With PET-MAD-S 1.6 (machine-learned potential), we obtain for Cs3 F4 Fr3 H2 (C2/m) an E<sub>form</sub> of -1.92 eV atom⁻¹.
With PBEsol, we obtain for K1 Na1 O4 Se1 (I-4) an E<sub>form</sub> of -1.42 eV atom⁻¹.
With PBEsol, we obtain for Ag2CuAuGa8 (I4/mmm) an E<sub>form</sub> of -0.08 eV atom⁻¹.
Calculations on Hf1 S3 Se1 W1 (P3m1) with r2SCAN+rVV10 yield an E<sub>form</sub> of -1.13 eV atom⁻¹.
Calculations on As1 Ga2 Sb1 (P3m1) with HSE06 yield an E<sub>form</sub> of -0.31 eV atom⁻¹.
Calculations on Ni9InSb2 (P-3m1) with r²SCAN yield an E<sub>form</sub> of -0.10 eV atom⁻¹.
Calculations on Nb2 O8 Pb1 Sr1 (C2/m) with PBEsol yield an E<sub>form</sub> of -2.27 eV atom⁻¹.
Calculations on TaZrC2 (R3m) with RPA@r2SCAN (remark: doubtful: it includes the strain energy of another functional's geometry) yield an E<sub>form</sub> of -0.63 eV atom⁻¹.
With r2SCAN+D3(BJ)-ATM, we obtain for Cu1 K1 Mg1 S2 (P2/c) (remark: doubtful: it includes the strain energy of another functional's geometry) an E<sub>form</sub> of -1.22 eV atom⁻¹.
With rMS-RPBEl, we obtain for Mg2SnGeSe6 (R3) an E<sub>form</sub> of -0.52 eV atom⁻¹.
Calculations on S1 Sr3 Te2 (I4/mmm) with SCAN+rVV10 yield an E<sub>form</sub> of -2.08 eV atom⁻¹.
Calculations on Pb2CGe (P3m1) with PET-MAD-S 1.6 (machine-learned potential) yield an E<sub>form</sub> of 0.98 eV atom⁻¹.
Calculations on Li2 Te4 Th1 Zn1 (P2/m) with PET-OMat-S (machine-learned potential) yield an E<sub>form</sub> of -0.85 eV atom⁻¹.
Calculations on HfTi2O (Cmmm) with PBEsol yield an E<sub>form</sub> of -1.54 eV atom⁻¹.
Calculations on Al3B2P3Sb2 (R3m) with r2SCAN+SOC (remark: doubtful: it includes the strain energy of another functional's geometry) yield an E<sub>form</sub> of -0.11 eV atom⁻¹.
With r2SCAN+rVV10, we obtain for Cd2 S3 Sr1 (Immm) an E<sub>form</sub> of -1.34 eV atom⁻¹.
With r2SCAN+D3(BJ)-ATM, we obtain for Be2 Mg1 S4 Zn1 (P-42m) an E<sub>form</sub> of -1.26 eV atom⁻¹.
Calculations on Cd1 Mg2 Te4 Zn1 (Cm) with PBEsol yield an E<sub>form</sub> of -0.59 eV atom⁻¹.
Calculations on Al5 Rh4 Ru1 (P4/mmm) with SOGGA yield an E<sub>form</sub> of -1.01 eV atom⁻¹.
With PET-MAD-S 1.6 (machine-learned potential), we obtain for Br5 Li2 Na1 Tl2 (Cm) an E<sub>form</sub> of -1.52 eV atom⁻¹.
Calculations on La2PdSi3 (Pmm2) with optB88-vdW (remark: doubtful: it includes the strain energy of another functional's geometry) yield an E<sub>form</sub> of -0.81 eV atom⁻¹.
With r²SCAN, we obtain for Nb2N (P63/mmc) an E<sub>form</sub> of -0.76 eV atom⁻¹. Measurements on Nb2N (phase not stated) find a formation enthalpy of -248.6 kJ/mol (298 K).
With MS0, we obtain for Al4 Ta1 Ti2 (I4/mmm) an E<sub>form</sub> of -0.27 eV atom⁻¹.
With optB88-vdW, we obtain for CdHg2S2Se (Cmc21) (remark: doubtful: it includes the strain energy of another functional's geometry) an E<sub>form</sub> of -0.32 eV atom⁻¹.
Calculations on Ga1 Ti2 (I4/mmm) with r²SCAN yield an E<sub>form</sub> of -0.40 eV atom⁻¹. Experimentally, Ga1 Ti2 (P63/mmc) has a formation enthalpy of -117 kJ/mol (give or take 0.015, by high-temperature direct synthesis calorimetry).
Calculations on Nb1 Ta4 W1 (P4/mmm) with HSE06 (remark: doubtful: it includes the strain energy of another functional's geometry) yield an E<sub>form</sub> of -0.04 eV atom⁻¹.
With PBEsol, we obtain for La1 Mn3 Ti2 (P4/mmm) an E<sub>form</sub> of 0.07 eV atom⁻¹.
With TM, we obtain for MgHg2Se2Te (Imm2) (remark: doubtful: it includes the strain energy of another functional's geometry) an E<sub>form</sub> of -0.40 eV atom⁻¹.
Calculations on Ta2Al3Co3 (C222) with LAK (remark: doubtful: it includes the strain energy of another functional's geometry) yield an E<sub>form</sub> of -0.07 eV atom⁻¹.
Calculations on Cd1 Pt1 (P4/nmm) with PET-MAD-S 1.6 (machine-learned potential) yield an E<sub>form</sub> of -0.19 eV atom⁻¹.
Calculations on As3 Sb1 Sn2 Zn2 (C2) with HSE06 yield an E<sub>form</sub> of -0.22 eV atom⁻¹.
Calculations on r-boron monosulfide (R-3m) with mBEEF (remark: doubtful: it includes the strain energy of another functional's geometry) yield an E<sub>form</sub> of -0.46 eV atom⁻¹.